First-principles data

Formula, Space group, Case, Functional, Remark, Electron band mass [mₑ], experiment
Ba2NdNbO6, C2/m, -, PBEsol, doubtful, 4.52, -
GaAlP2, R3m, -, r2SCAN, -, 0.33, -
Li2ZnSnSe4, I-4, -1% biaxial strain in the (001) plane, PBE, -, 0.25, -
In2AlPAs2, Cm, pressurized to 4 GPa, PBEsol, -, 0.06, -
CdZn3O4, Cm, pressurized to 4 GPa, r2SCAN, -, 0.14, -
Ca2BiTaO6, I4/m, -, PBE, -, 0.66, -
Pb3ZrTi2O9, P4mm, "(001)-plane biaxial strain: +2.25%, cell clamped out of plane", PBE+U, -, 0.65, -
zinc-blende indium phosphide, F-43m, "under uniaxial strain of +2% in the [111] direction, other dimensions fixed", PBEsol, -, 0.04, unstrained InP (F-43m): electron mass = 0.079 m_e
ScInAl2O6, P-3m1, at 3 GPa, PBEsol, -, 0.44, -
γ-triphosphorus pentanitride, -, (001)-plane biaxial strain: -1.2%, PBEsol, -, 0.88, -
MgZn3O4, P3m1, -, r2SCAN, -, 0.24, -
BaPbTiSnO6, P4_2/mmc, "under uniaxial strain of -2.4% in the [001] direction, other dimensions fixed", PBE, -, 1.06, -
LiSbS3, R3c, -, r²SCAN+rVV10, -, 0.66, -
WMo3S8, Pmm2, (010)-plane biaxial strain: +2%, optB86b-vdW, -, 0.61, -
Cs2S3, Cmc21, +1.8% shear strain between [010] and [001], PBEsol, -, 0.64, -
ZnAl2GeN4, Pm, -, PBE, -, 0.24, -
InGa2N3, Cm, -2% uniaxial strain along [010], PW91, -, 0.07, -
Sr2CaTi3O9, P4/mmm, at 6 GPa, AM05, -, 0.51, -
Ga4N3Cl3, -, two-dimensional crystal, LDA, -, 0.37, -
In2Al3N5, R3m, (0001)-plane biaxial strain: +1%, PBEsol, -, 0.16, -
SiGe, Cm, (001)-plane biaxial strain: +2%, r²SCAN+rVV10, -, 0.20, -
Li4SiGeO6, Cm, -2.4% uniaxial strain along [001], GLLB-SC, doubtful: the differences between the cells may be largely numerical noise or rounding, 0.65, -
Sc2In2AlN5, R3m, -, LAK, -, 0.51, -
CdZnSn2O6, R3, "(10-10)-plane biaxial strain: -2.25%, cell clamped out of plane", PBEsol, -, 0.19, -
BaCaSn2O6, P4/mmm, -, r2SCAN, -, 0.22, -
WSeTe, -, "sheet, -1% biaxial strain in its plane", WC, -, 0.51, -
CaCdCo4O8, F-43m, -, PBE, -, 0.92, -
α-gallium nitride, -, "(0001)-plane biaxial strain: +3%, cell clamped out of plane", PBE, -, 0.13, "unstrained GaN (wurtzite, P63mc): electron mass = 0.2 m_e"
Sc2Se2Te, -, two-dimensional crystal, GLLB-SC, -, 0.55, -
Na2SrSnO4, P-6m2, +0.8% strain applied along the [0001] axis, GLLB-SC, -, 0.65, -
InYAl4N6, Cm, -, LDA, -, 0.27, -
W4Se5Te3, Cm, -0.75% strain applied along the [001] axis, PBE+D3(BJ), "doubtful: the k-points may have missed a band edge, or a crossing of bands", 0.44, -